Calculated properties

- CoNiTi2O6 (R3), uniaxially strained by +1% along [0001]: DFT (PBEsol) net magnetic moment μ 0.50 μB/atom
- alpha-CaAlF5, [001], [010] shear strain component = +4.5%: PBE+D3(BJ) theoretical electronic band gap 7.09 eV
- Si3As4 (P31c): r2SCAN meta-GGA lowest zone-centre optic mode frequency (negative when imaginary) 59.01 cm⁻¹
- ZrSi5C3Ge3 (Pm): DFT (PBE) DOS near E_F (about ±0.4 eV) 0.305 states/eV per atom
- Mn2TeO6 (P42/mnm), -3% uniaxial strain along [110]: MACE-MPA-0 (machine-learned potential) volume per atom 11.4 Å³/atom
- Fe2AuGa (P4/mmm), cell parameters taken from Re2AuGa: DFT (PBEsol) DOS near E_F (about ±0.2 eV) 1.096 states/eV per atom, Fermi-surface average of v_F 2.550 10⁵ m/s, electron spin polarization in an energy window around E_F -65.75 %, max. atomic spin moment m_s 2.478 Bohr magnetons
- chalcopyrite AgAlSe2 (I-42d): revTPSS volume per atom 24.6 Å³/atom [experimental value: volume 23.83 Å³/atom (diffraction)]
- rocksalt BaSe (Fm-3m), at a pressure of 0.5 GPa: PBE+D3(BJ) theoretical electronic band gap 1.90 eV [experimental value: BaSe (NaCl structure, Fm-3m) at ambient pressure: band gap 3.42 eV (2 K, indirect, X-Gamma)]